yttrium barium copper oxide in Pmmm, no. 47 | LAK | average volume per atom 13.8 Å3/atom; vs experimental value: volume 13.24 Å³/atom (diffraction)